{"formula": "Mg2Hg4STe5", "sg": "P3m1", "xc": "r2SCAN", "average volume per atom [A^3/atom]": 33.2}
{"formula": "Pd7Sb", "sg": "Fm-3m", "xc": "r2SCAN", "average volume per atom [A^3/atom]": 15.5}
{"formula": "TaTiPd2", "sg": "P4mm", "xc": "HSE06", "average volume per atom [A^3/atom]": 15.9}
{"formula": "NaCaSb", "sg": "F-43m", "xc": "LDA", "average volume per atom [A^3/atom]": 31.0}
{"formula": "Ta2VCo2Ru", "sg": "C2/m", "xc": "MACE-MPA-0 (machine-learned potential)", "average volume per atom [A^3/atom]": 14.0}
{"formula": "PdAg8", "sg": "I4/mmm", "xc": "EAM (force field)", "average volume per atom [A^3/atom]": 16.8}
{"formula": "Ti2Pd2Cu2InAl", "sg": "P-4m2", "xc": "PET-OMat-S (machine-learned potential)", "average volume per atom [A^3/atom]": 15.3}
{"formula": "Li2AgAuTiS4", "sg": "I222", "xc": "r2SCAN", "average volume per atom [A^3/atom]": 20.8}
{"formula": "W2TiSi2C5", "sg": "R3m", "case": "+2% axial strain in the [0001] direction", "xc": "r2SCAN", "average volume per atom [A^3/atom]": 12.0}
{"formula": "TaNb2Mn", "sg": "Immm", "xc": "HSE06", "average volume per atom [A^3/atom]": 16.1}
{"formula": "HfZrCu2", "sg": "P4mm", "xc": "HSE06", "average volume per atom [A^3/atom]": 17.3}
{"formula": "NiPt5Fe2", "sg": "I4/mmm", "case": "(001) in-plane biaxial strain of -3.6%", "xc": "PBEsol", "average volume per atom [A^3/atom]": 13.4}
{"formula": "Cd2SeTe", "sg": "R-3m", "xc": "LDA", "average volume per atom [A^3/atom]": 24.2}
{"formula": "La2GaTe", "sg": "P4/mmm", "xc": "r2SCAN", "average volume per atom [A^3/atom]": 32.9}
{"formula": "bcc Pt", "measured": "Pt (Fm-3m): volume = 15.08 Å³/atom (diffraction)", "xc": "PBEsol", "average volume per atom [A^3/atom]": 15.2}
{"formula": "CuAgZn2", "sg": "Fm-3m", "xc": "HISS", "average volume per atom [A^3/atom]": 14.4}
{"formula": "L12 Cu3Ag", "sg": "Pm-3m", "xc": "HSE06", "average volume per atom [A^3/atom]": 13.5}
{"formula": "CS14", "sg": "R-3m", "case": "P = 3 GPa", "measured": "CS14 (R-3m) at ambient pressure: volume = 25.30 Å³/atom (diffraction)", "xc": "r2SCAN+D4", "average volume per atom [A^3/atom]": 21.9}
{"formula": "Sc3InS", "sg": "Pm-3m", "xc": "LAK", "average volume per atom [A^3/atom]": 22.9}
{"formula": "HfTi2GeO8", "sg": "Cmmm", "xc": "PBEsol", "average volume per atom [A^3/atom]": 10.6}
{"formula": "Ba2Ag2S3O", "sg": "Fmmm", "xc": "r2SCAN", "average volume per atom [A^3/atom]": 24.1}
{"formula": "TiSi5C6", "sg": "R3", "xc": "LDA", "average volume per atom [A^3/atom]": 10.6}
{"formula": "TiCuB", "sg": "Cmcm", "case": "(001) in-plane biaxial strain of -0.75%", "xc": "LDA", "average volume per atom [A^3/atom]": 10.2}
{"formula": "BeCdSn2SbAs3", "sg": "Cm", "case": "-2.4% biaxial strain in the (001) plane", "xc": "PBEsol", "average volume per atom [A^3/atom]": 25.5}
{"formula": "LaSc3S4", "sg": "Pm-3m", "case": "(001) in-plane biaxial strain of -0.75%", "xc": "WC", "average volume per atom [A^3/atom]": 19.2}
{"formula": "Sc2Ag3", "sg": "I4/mmm", "case": "P = 2.5 GPa", "xc": "PBEsol", "average volume per atom [A^3/atom]": 18.1}
{"formula": "Zr3V2Zn", "sg": "P4/mmm", "xc": "BEEF-vdW", "remark": "not the ground state; doubtful", "average volume per atom [A^3/atom]": 18.5}
{"formula": "NbRh5", "sg": "Cmmm", "case": "(001) in-plane biaxial strain of +1.2%", "xc": "r2SCAN", "average volume per atom [A^3/atom]": 14.4}
{"formula": "Ti3Mn", "sg": "Immm", "case": "P = 1.5 GPa", "xc": "PET-OMAD-S (machine-learned potential)", "average volume per atom [A^3/atom]": 14.4}
{"formula": "FeAl2", "sg": "Fddd", "xc": "r2SCAN+rVV10", "average volume per atom [A^3/atom]": 12.5}
{"formula": "ZnPtO3", "sg": "R3c", "xc": "B3PW91", "average volume per atom [A^3/atom]": 10.6}
{"formula": "SrCdO2", "sg": "P3121", "xc": "LDA", "average volume per atom [A^3/atom]": 17.0}